Computed values

Crystal, Space group, System, Functional, Remark, Result, measured
rhombohedral Rb4HgP2, R-3m, -, vdW-DF-cx, -, electron effective mass 0.29 m_0, -
tetragonal Ni2CuAl, P4/mmm, -, LDA, -, calculated band gap 0.00 eV, -
tetragonal Ni2AuZn, I4/mmm, "(001) biaxial strain, ε = -0.75%", r2SCAN, "doubtful: the average over energy may be far from the value at the Fermi level itself, and can even change the other way", density of electronic states g(E) within roughly 0.2 eV on either side of the Fermi level 0.838 states/eV per atom, -
rhombohedral Sb3AsS3, R-3m, -, LDA, -, density of electronic states g(E) within roughly 0.4 eV on either side of the Fermi level 0.103 states/eV per atom, -
cubic Fe5Al3, Im-3m, "(001) biaxial strain, ε = -1%", PBEsol+DMFT, -, max. long-lived d moment (PM state) 2.088 μB; max. d-shell μ_inst 2.451 μB, -
monoclinic RhCuF6, C2/m, "C2/m-ordered, unlike-pair fraction 100%", HSE06, -, calculated band gap 2.10 eV, -
CaLaN, P4/nmm, -, SG4, -, second-order elastic constant C11 21.40 GPa; second-order elastic constant C12 107.8 GPa; second-order elastic constant C13 7.92 GPa; second-order elastic constant C33 20.41 GPa; second-order elastic constant C44 12.05 GPa, -
rhombohedral Ga3Al4P6Sb, R3m, lattice parameters set to Ga3Al4P6As values, r2SCAN, doubtful: the gap is so narrow that the bands may be crossed or inverted, calculated band gap 0.03 eV, -
orthorhombic Fe2Ni, Immm, "(010)-plane biaxial strain: +2%, cell clamped out of plane", PBEsol, -, density of electronic states g(E) within roughly 0.2 eV on either side of the Fermi level 0.821 states/eV per atom; ⟨vF⟩ 3.149 10⁵ m/s; DOS spin polarization near EF -59.76 %; maximum local spin moment 2.638 μB; energy relative to the unstrained structure 10.76 meV atom⁻¹; average in-plane stress (tensile positive) 7.454 GPa, -
trigonal TiW2CuCo8, P3m1, -, r2SCAN, -, ΔHf 0.04 eV atom⁻¹, -
Rb4O8ICl3, Imm2, +1% uniaxial strain along [010], HSE06, -, calculated band gap 3.10 eV, -
tetragonal RbLiHgSe2, I-4m2, -, vdW-DF3-opt2, -, ΔHf -0.90 eV atom⁻¹, -
monoclinic CuSnO2, C2/m, "(010)-plane biaxial strain: -4.5%, cell clamped out of plane", MACE-MPA-0+D3(BJ) (machine-learned potential), -, energy relative to the unstrained structure 20.95 meV atom⁻¹; average in-plane stress (tensile positive) -4.754 GPa, -
tetragonal Ta2FeZn, P4/mmm, -, MACE-MPA-0 (machine-learned potential), -, ΔHf -0.01 eV atom⁻¹, -
tetragonal ScFeC2, P4/nmm, -, PBEsol+SOC, -, density of electronic states g(E) within roughly 0.2 eV on either side of the Fermi level 0.476 states/eV per atom; maximum local spin moment 0.834 μB; magnitude of the largest atomic orbital magnetic moment 0.018 μB, -
hexagonal MoNi3, P6_3/mmc, -, PET-OMat-S (machine-learned potential), -, elastic-constant Debye temperature TD 438.7 K, -
orthorhombic SnPbGe4Si10, Amm2, -, r2SCAN, doubtful, electron effective mass 0.24 m_0, -
orthorhombic dicobalt nitride, Pbcn, -, PBEsol+DMFT, -, max. long-lived d moment (PM state) 0.309 μB; max. d-shell μ_inst 1.546 μB; quasiparticle mass renormalization 1.643, -
tetragonal neptunium, P4/nmm, "(001) biaxial strain, ε = +1%", revTPSS, -, density of electronic states g(E) within roughly 0.2 eV on either side of the Fermi level 2.203 states/eV per atom; ⟨vF⟩ 2.040 10⁵ m/s, -
Sr2CoB2O6, C2/m, -, HSE06, -, calculated band gap 4.56 eV, "band gap 3.5 eV (powder, UV-vis diffuse reflectance)"
orthorhombic Ti3SnO8, Immm, -, HSE06, -, V/N 10.7 Å³/atom, -
C5H6O2, P21/c, at 3 GPa, PET-OMAD-S+D3(BJ) (machine-learned potential), -, softest optical mode frequency at q = 0 (negative if unstable) 55.65 1/cm, -
cubic Hg2C, Fm-3m, -, LAK, -, density of electronic states g(E) within roughly 0.2 eV on either side of the Fermi level 0.361 states/eV per atom; ⟨vF⟩ 4.726 10⁵ m/s, -
tetragonal FeCoNi2, I4/mmm, -, r2SCAN, -, lattice parameter a 3.481 Å; unit-cell parameter c 7.168 Å; D_calc 8.875 g/cc; average distance from each atom to its closest neighbor 2.462 Å; minimum first-shell distance around Ni 2.462 Å; longest center-to-vertex distance in the Ni coordination polyhedron 2.498 Å, -